AgAuCo2Cu2Sn2 in Pmmm, 1/1 superlattice by r2SCAN → average volume per atom 14.8 Å³ per atom
Al2AsBiH2Rb2 in Pc, 2/2 superlattice by r2SCAN → average volume per atom 26.0 Å³ per atom
Ti6TaNb in Pmm2, 1 + 1 superlattice by PBEsol → average volume per atom 16.9 Å³ per atom
MnB in I41/amd by MACE-MPA-0 (machine-learned potential) → average volume per atom 7.8 Å³ per atom; vs experiment: MnB (Pnma): volume 8.59 Å³/atom (300 K, diffraction)
MgCdAt4 in I-4, 3 + 3 superlattice by HSE06 → average volume per atom 48.6 Å³ per atom
ordered Hf0.5Zr0.5In3 in P4/nmm, 2/2 superlattice by PBEsol → average volume per atom 21.5 Å³ per atom
ZnGa2Se4 (zinc gallium selenide) in P-42m by PBEsol → average volume per atom 23.4 Å³ per atom
Y4C2SeS in R3m, 1 + 1 superlattice by HSE06 → average volume per atom 19.5 Å³ per atom
SrGa3Al in I4mm by MACE-MPA-0 (machine-learned potential) → average volume per atom 22.0 Å³ per atom
ordered Mg0.5Cd0.5Se in I-42d by r2SCAN → average volume per atom 27.5 Å³ per atom
MoIr2Ga in P4/mmm by r2SCAN → average volume per atom 14.3 Å³ per atom
Co3Fe3Ni2 in P2/m, 1/1 superlattice by PET-OMat-S (machine-learned potential) → average volume per atom 11.2 Å³ per atom
CaAsH in R3m by BLYP → average volume per atom 20.3 Å³ per atom
PdAgAuSe in Amm2, 1 + 1 superlattice by PET-OMAD-S (machine-learned potential) → average volume per atom 17.6 Å³ per atom
ordered Zr0.5Ti0.5Se2 in C2/m by HSE06+D3(BJ) → average volume per atom 22.1 Å³ per atom; vs experiment: Zr0.5Ti0.5Se2 (P2/m): volume 23.13 Å³/atom (diffraction)
AlAu2Hf4In in P4/nmm, 2/2 superlattice by SOGGA → average volume per atom 18.7 Å³ per atom